PBEsol predicts that In4GaNAs4 in Imm2 has a computed band gap of 0.00 eV.
In the lab, bulk LaCuSb2 (P4/nmm) shows a band gap of 0 eV (a metal, no gap). r2SCAN+rVV10 gives a (100)-oriented LaCuSb<sub>2</sub> surface in P4/nmm, no. 129 (8.7 Å film) a computed band gap of 0.00 eV.
PBEsol predicts that Ge<sub>4</sub>S<sub>5</sub>Se<sub>3</sub> in Cm, no. 8 has a computed band gap of 0.00 eV.
PBE+D3(BJ) predicts that GaBNAs in P-6m2 has a computed band gap of 0.59 eV.
rev-vdW-DF2 predicts that a (001)-oriented BaAgO<sub>2</sub> surface in Cmcm, no. 63 (8.7 Å film) has a computed band gap of 0.87 eV.
HSE06@PBE gives a sheet of GaSe a computed band gap of 2.95 eV.
As measured, NaInO2 (R-3m) has a band gap of 3.9 eV (powder). HSE06 predicts that sodium indate in R-3m, no. 166 has a computed band gap of 3.55 eV.
Experiment gives SnO2 (P42/mnm) a band gap of 3.7 eV (n-type). PBEsol gives a (100)-oriented rutile tin dioxide surface (4.8 Å film) a computed band gap of 1.81 eV.
HSE06@PBE predicts that a 2D form of BiSbTe<sub>3</sub> in R3m, no. 160 (3 layers) has a computed band gap of 0.56 eV.
HSEsol gives a thin film exposing the (110) face of indium arsenide (about 9 Å thick) a computed band gap of 1.48 eV.
HSE06@PBE gives a sheet of CaAsTe3 in R-3 (3 layers) a computed band gap of 1.17 eV.
PBE+D3 gives δ-H<sub>4</sub>NBr a computed band gap of 4.37 eV.
When InTe (I4/mcm) is measured, the band gap is 0.22 eV (polycrystal, optical absorption). PBE predicts that indium monotelluride in R3m, no. 160 has a computed band gap of 0.21 eV.
PBEsol predicts that ZnGa2S4 in I-42m has a computed band gap of 1.87 eV.
HSE06@PBE predicts that a (100) film of Ga2Al2P3Cl3 (about 10 Å thick (on the ordered crystal's own axes), with As for the outermost P) has a computed band gap of 2.02 eV.
rev-vdW-DF2 gives a 2D form of SnPb<sub>3</sub>O<sub>4</sub> in I4mm, no. 107 (1 layer) a computed band gap of 2.24 eV.